Q: What does GGA-PBEsol give for LiSc4Ru2 (R-3m, rhombohedral)?
A: The enthalpy of formation is -0.31 eV/atom.

Q: What does EAM (force field) give for FeCu8 (I4/mmm, tetragonal)?
A: The Voigt–Reuss–Hill shear modulus is 44.25 GPa, the Young's modulus E in the Hill approximation is 119.8 GPa, the elastic stiffness constant C11 is 217.8 GPa, the elastic stiffness constant C12 is 68.67 GPa, the elastic stiffness constant C13 is 123.1 GPa and the elastic stiffness constant C33 is 164.4 GPa.

Task: estimate the rMS-RPBEl result for RhSi2 (Fm-3m) (on the lattice of RhGe2).
Answer: calculated band-gap energy 0.00 eV

Q: What does GGA-PBEsol give for Zn4In2AsPN8 (Pm, monoclinic)?
A: The calculated smallest valence-to-conduction band gap at the same k-point is 1.253 eV.

Task: estimate the GGA-PBEsol result for BeZn3TeS3 (R3m, rhombohedral).
Answer: atomic volume 19.8 Å^3/atom

Q: What does GGA-PBEsol give for BaMg2AsBi (Cm) (Cm order with 61% unlike pairs)?
A: The atomic volume is 29.9 Å^3/atom.

Task: estimate the HSE12s result for ordered Fe3Ga0.5Al0.5 (P4/mmm, tetragonal).
Answer: atomic volume 13.4 Å^3/atom

Task: estimate the r²SCAN result for MoIrCo5Al (Amm2, orthorhombic).
Answer: DOS near E_F (about ±0.2 eV) 1.094 states/eV per atom

Q: What does PBEsol+DMFT give for Cs3NiO2 (P42/mnm)?
A: The largest paramagnetic-state d-shell local moment at long times is 1.041 μ_B and the maximum instantaneous local moment of a d shell is 1.198 μ_B.

Q: What does vdW-DF-C09 give for FeCoPtNi (P2/m, monoclinic)?
A: The net spin moment is 1.35 μ_B/atom.
As measured, Fe0.25Co0.25Ni0.25Pt0.25 (alloy, Fm-3m) has a saturation moment per atom of 1.464 μB (magnetization isotherm at 50 K).

Q: What does DFT-LDA give for Fe2Si (P-3m1, trigonal) ([0001] axis strained uniaxially by -1.6%)?
A: The net spin moment is 0.63 μ_B/atom.

Q: What does GGA-PBEsol give for TaMnNi5Rh (Pmmm, orthorhombic) ([010] axis strained uniaxially by -1.6%)?
A: The 589 nm reflectivity is 64.50 %, the refractive index at 589 nm is 4.298, the optical constant k at λ = 589 nm is 4.511, the refractive index at 193 nm is 1.067 and the optical constant k at λ = 193 nm is 2.206.

Task: estimate the PET-OMat-S (machine-learned potential) result for Lu2S2Te (Immm, orthorhombic).
Answer: Voigt–Reuss–Hill shear modulus 26.25 GPa, Young's modulus E in the Hill approximation 66.89 GPa, isotropic Poisson ratio (VRH) 0.274, polycrystalline P-wave velocity 3.653 km/s, aggregate shear-wave velocity V_S 2.037 km/s and Θ_D (elastic) 221.2 K

Task: estimate the PET-OMat-S (machine-learned potential) result for CoAuSn2 (P-3m1, trigonal).
Answer: Voigt–Reuss–Hill shear modulus 37.26 GPa, Young's modulus E in the Hill approximation 98.75 GPa, elastic stiffness constant C11 132.2 GPa, elastic stiffness constant C12 76.50 GPa, elastic stiffness constant C13 65.13 GPa and elastic stiffness constant C33 172.4 GPa

Task: estimate the SevenNet-l3i5 (machine-learned potential) result for Pt2AuCu2Pd3 (C2/m, monoclinic) ([010] axis strained uniaxially by +2.4%).
Answer: atomic volume 15.1 Å^3/atom

Task: estimate the GLLB-SC result for ordered Sn2.5Si0.5N4 (R-3m, rhombohedral) (in the Sn5GeN8 lattice).
Answer: hole effective mass m_h* harmonically averaged over directions 0.949 m0